Simulation summary

Zr3CrAl2C2 (space group P3m1) / HSEsol / magnetic moment 0.27 μB per atom
TiCo2Sn (space group P4/mmm), -1% biaxial strain in the (001) plane / HSE06 (remark: doubtful) / magnetic moment 0.51 μB per atom; vs experiment: unstrained TiCo2Sn (L2_1 Heusler, Fm-3m): saturation moment per atom = 0.4925 μB (5 K, SQUID magnetometry)
Eu2HgSeTe2 (space group I4/mmm) / AM05+U+SOC / magnetic moment 2.28 μB per atom
TiMn2B4 (space group Immm) / PBEsol+SOC / magnetic moment 0.56 μB per atom
C4H12CuN2O6 (space group C2/c) / AM05+SOC / magnetic moment 0.04 μB per atom
SnB2VO6 (space group R-3), -0.8% uniaxial strain along [0001] / HSE06 / magnetic moment 0.10 μB per atom
CMn2 (space group P-3m1) / r²SCAN+SOC / magnetic moment 1.71 μB per atom
Ta2VSnSe8 (space group P3m1) / TM / magnetic moment 0.09 μB per atom
Mo5Fe3 (space group Cmmm) / PBEsol / magnetic moment 0.72 μB per atom
CoCuAuNi2 (space group P4mm), +1.6% biaxial strain in the (001) plane, other dimensions held / r2SCAN / magnetic moment 0.59 μB per atom
Ni2SiO4 spinel, +2% biaxial strain in the (001) plane / r2SCAN / magnetic moment 0.57 μB per atom
VMo2TaSe8 (space group P3m1) / r²SCAN+rVV10 / magnetic moment 0.14 μB per atom
Fe3CuPtNi7 (space group Pmmm) / HSE06 / magnetic moment 1.37 μB per atom
CrMg3 (space group I4/mmm) / HSE06 / magnetic moment 1.12 μB per atom
CoCu2Al2 (space group I4/mmm) / LDA / magnetic moment 0.28 μB per atom
Co5Al4Ge (space group P4/mmm), spins ferromagnetic / BEEF-vdW / magnetic moment 0.14 μB per atom
ZrNbMn2 (space group P4/mmm) / MGGAC / magnetic moment 0.10 μB per atom
Na2ReF6 (space group P-3m1) / PBEsol / magnetic moment 0.33 μB per atom
Cu2CrGeSe4 (space group I-42m), +3% biaxial strain in the (001) plane / PBEsol / magnetic moment 0.50 μB per atom
FeCo2Ga (space group Fm-3m), -1.6% biaxial strain in the (001) plane / mBEEF / magnetic moment 1.26 μB per atom; vs experiment: unstrained FeCo2Ga (Fm-3m): saturation moment per atom = 1.26 μB
CoNi4 (space group I4/m), +3% shear strain between [110] and [001] / HSE06 / magnetic moment 1.05 μB per atom
Co2Cu7 (space group P-31m), on the lattice of Co2Pt7 / r2SCAN / magnetic moment 0.45 μB per atom
Zr4HfCrN6 (space group C2/m) / vdW-DF-C09 / magnetic moment 0.12 μB per atom
ordered MoZrS2.5Te1.5 (space group P3m1), on the lattice of Mo2W2S5Te3 / LDA / magnetic moment 0.00 μB per atom
ScVTa2O8 (space group P2), +3% biaxial strain in the (001) plane, other dimensions held / r2SCAN / magnetic moment 0.17 μB per atom
Tm2O2Se (space group P-3m1) / HSEsol / magnetic moment 0.80 μB per atom
CoAl2SO8 (space group Cmmm) / HSEsol / magnetic moment 0.08 μB per atom
Ni7Zn3 (space group C2/m), spins ferromagnetic / LDA / magnetic moment 0.13 μB per atom
Pt4NiAg (space group P4/mmm), spins alternating (001) planes / BEEF-vdW / magnetic moment 0.00 μB per atom
CeSeF (space group P63/mmc) / r2SCAN / magnetic moment 0.33 μB per atom
MnSnCl6 (space group P312) / r2SCAN (remark: not the ground state) / magnetic moment 0.62 μB per atom
FePd2Cu (space group I4/mmm), spins up-up-down-down / r2SCAN / magnetic moment 0.00 μB per atom